{"formula": "BiSeBr", "sg": "Pnma", "case": "+1.6% uniaxial strain along [100]", "xc": "PET-OMat-S+D3(BJ) (machine-learned potential)", "volume [Å³/atom]": 29.3}
{"formula": "Fe₂CoNi₂", "sg": "R3̄m", "case": "(0001)-plane biaxial strain: -0.75%", "xc": "MACE-MPA-0 (machine-learned potential)", "volume [Å³/atom]": 11.3}
{"formula": "MgZnTe₂", "sg": "R3m", "case": "at 0.5 gigapascals", "xc": "DFT (PBEsol)", "volume [Å³/atom]": 30.3}
{"formula": "La2V2O9", "sg": "C2/m", "xc": "DFT (PBEsol)", "volume [Å³/atom]": 13.1}
{"formula": "Ge2Si3", "sg": "Cm", "case": "-1% biaxial strain in the (010) plane", "xc": "GFN1-xTB (tight binding)", "volume [Å³/atom]": 22.6}
{"formula": "ilmenite-type magnesium metastannate", "case": "(0001)-plane biaxial strain: -0.5%", "xc": "SevenNet-0+D3(BJ) (machine-learned potential)", "volume [Å³/atom]": 11.4}
{"formula": "TiO2(B)", "sg": "C2/m", "case": "+1.2% uniaxial strain along [001]", "xc": "CHGNet 0.3.0 (machine-learned potential)", "volume [Å³/atom]": 12.3, "measured": "unstrained TiO2 (P42/mnm): volume = 10.41 Å³/atom (diffraction)"}
{"formula": "CdMnTe₂", "sg": "I4̄2d", "xc": "DFT (PBEsol)", "remark": "not the ground state", "volume [Å³/atom]": 32.2}
{"formula": "Cu2ScGaO4", "sg": "P-3m1", "xc": "AM05+U", "volume [Å³/atom]": 11.8}
{"formula": "CsLiMoO₄ (cesium lithium molybdate)", "sg": "Cm", "xc": "DFT (PBEsol)", "volume [Å³/atom]": 22.4}
{"formula": "Ta2O5", "sg": "C2/m", "case": "-1% biaxial strain in the (100) plane", "xc": "PET-OMat-S (machine-learned potential)", "volume [Å³/atom]": 18.4, "measured": "unstrained Ta2O5 (Pmmm): volume = 12.73 Å³/atom (diffraction)"}
{"formula": "CsH₂PO₄ (cesium dihydrogen phosphate)", "sg": "P2₁/m", "xc": "DFT (PBEsol)", "volume [Å³/atom]": 14.5, "measured": "volume = 14.67 Å³/atom (diffraction)"}
{"formula": "ZrNiSi₂", "sg": "Pmc2₁", "xc": "MACE-MPA-0 (machine-learned potential)", "volume [Å³/atom]": 15.0}
{"formula": "Al₄NPAs₂", "sg": "Cm", "xc": "DFT (PBE)", "volume [Å³/atom]": 18.9}
{"formula": "SrGd2FeS5", "sg": "I4/mcm", "xc": "PBE+U", "volume [Å³/atom]": 21.9}
{"formula": "CsCl-type ZrCu", "xc": "DFT (PBEsol)", "volume [Å³/atom]": 16.8}
{"formula": "SnSiGe₂", "sg": "P6₃mc", "xc": "DFT (r2SCAN)", "volume [Å³/atom]": 25.1}
{"formula": "Y2RuAlO6", "sg": "Fm-3m", "xc": "DFT (PBE)", "volume [Å³/atom]": 11.1}
{"formula": "InGaAlSb3", "sg": "P3m1", "case": "+1.5% biaxial strain in the (0001) plane", "xc": "DFT (PBE)", "volume [Å³/atom]": 33.0}
{"formula": "LiInPI", "sg": "R3m", "case": "at 2 GPa", "xc": "PET-OMat-S (machine-learned potential)", "volume [Å³/atom]": 24.3}
{"formula": "Sr2HfSnO6", "sg": "I4/m", "case": "-1% uniaxial strain along [110]", "xc": "DFT (r2SCAN)", "volume [Å³/atom]": 13.4}
{"formula": "TiSi₂O₆", "sg": "C222", "case": "(001)-plane biaxial strain: -0.75%", "xc": "MACE-MPA-0 (machine-learned potential)", "volume [Å³/atom]": 15.8}
{"formula": "YSc₂In₂N₅", "sg": "I4/mmm", "xc": "DFT (PBEsol)", "volume [Å³/atom]": 12.5}
{"formula": "GeSiCSn", "sg": "P3m1", "case": "-2.4% uniaxial strain parallel to [112̄0]", "xc": "DFT (LDA)", "volume [Å³/atom]": 17.4}